Na2Ti6O13 (C2/m) / DFT-r2SCAN / formation energy -3.16 eV/atom [observed: formation enthalpy = -6320 kJ/mol (powder, 298.15 K, hydrofluoric acid solution calorimetry)]
barite (BaO4S) / optB86b-vdW / volume 14.4 Å³/atom [observed: volume = 14.45 Å³/atom (diffraction)]
LiGdF4 (I41/a) / DFT (LDA) (remark: in its own antiferromagnetic order) / magnetic moment 0.00 μB/atom
O'3-NaNiO2 (C2/m) / DFT-r2SCAN / elastic constant C33 216 GPa / elastic constant C44 72.4 GPa / elastic constant C66 88.6 GPa
Bi2Mo2O9 (P21/c) / PBEsol, harmonic, on the crystal relaxed again in that (remark: without LO-TO splitting) / highest zone-center phonon 903 cm-1
BrLaO (P4/nmm) / BEEF-vdW / calculated least direct gap 3.75 eV [observed: optical gap = 5.35 eV (powder, diffuse reflectance edge)]
Br2Zn (I41/acd) / BLYP (remark: it relaxed far from the starting structure) / lattice constant a 13.864 Å / lattice constant c 21.929 Å [observed: a = 11.389, c = 21.773 Å (diffraction)]
pyrite-type O2Ru / DFT-PBEsol / isotropic shear modulus 161 GPa / isotropic Young's modulus 412 GPa / isotropic Poisson's ratio 0.281 / elastic constant C11 504 GPa / elastic constant C12 219 GPa / elastic constant C13 219 GPa
BrCdHgS (Cmmm) / HSEsol / formation energy -0.31 eV/atom
B2CeCo3 (P6/mmm) / B3LYP / spin moment of Ce 0.96 μB / spin moment of Co 1.17 μB
ErPt3 (Pm-3m) / vdW-DF-cx / lattice constant a 4.048 Å [observed: a = 4.05 Å (ordered Cu3Au type)]
corundum-type O3Rh2 / optB88-vdW / formation energy -0.90 eV/atom [observed: O3Rh2 (phase not stated): formation enthalpy = -91.5 kcal/mol (298 K)]
ZrI3 (Pmmn) / DFT-PBEsol / formation energy -0.96 eV/atom [observed: ZrI3 (phase not stated): formation enthalpy = -397.48 kJ/mol (298 K)]
Mn3S12Sb4Sm2 (C2/m) / PBE0 (remark: in its own antiferromagnetic order; 4f moments left out) / magnetic moment 0.00 μB/atom
8H hexagonal perovskite Ba4LiO12Ta3 / DFT-PBEsol / formation energy -3.06 eV/atom
Ni2OTi4 (Fd-3m) / rVV10 / lattice constant a 11.372 Å [observed: a = 11.3 Å (E9_3)]
BaO11V6 (P63/mmc) / DFT-PBEsol (remark: in its own antiferromagnetic order) / magnetic moment 0.00 μB/atom
zinc-blende CuF / revPBE / lattice constant a 4.959 Å
B1 ClRb / vdW-DF2 / formation energy -2.24 eV/atom [observed: formation enthalpy = -435.4 kJ/mol (298 K)]
pyrochlore O7Ti2Y2 (Fd-3m) / RPBE / isotropic shear modulus 93.0 GPa / isotropic Young's modulus 237 GPa / isotropic Poisson's ratio 0.272 / elastic constant C11 316 GPa / elastic constant C12 102 GPa / elastic constant C13 102 GPa [observed: C11 = 329.5 GPa (single crystal, resonant ultrasound spectroscopy)]
cubic Br4Ti / DFT-r2SCAN / lattice constant a 11.484 Å [observed: a = 11.27 Å (D1_1 (SnI4 type), diffraction)]
orthorhombic O3PrSc / RPBE / static dielectric constant 30.6 [observed: O3PrSc (Pnma): static permittivity = 29 (film, along b, microwave microscopy)]
orthoferrite FeO3Tm / B3LYP / static dielectric constant 31.4
perovskite InLaO3 / r2SCAN+D3 / lattice constant a 5.934 Å / lattice constant b 8.222 Å / lattice constant c 5.720 Å [observed: a = 5.94, b = 8.216, c = 5.723 Å (295 K, diffraction, on the paper's own axes)]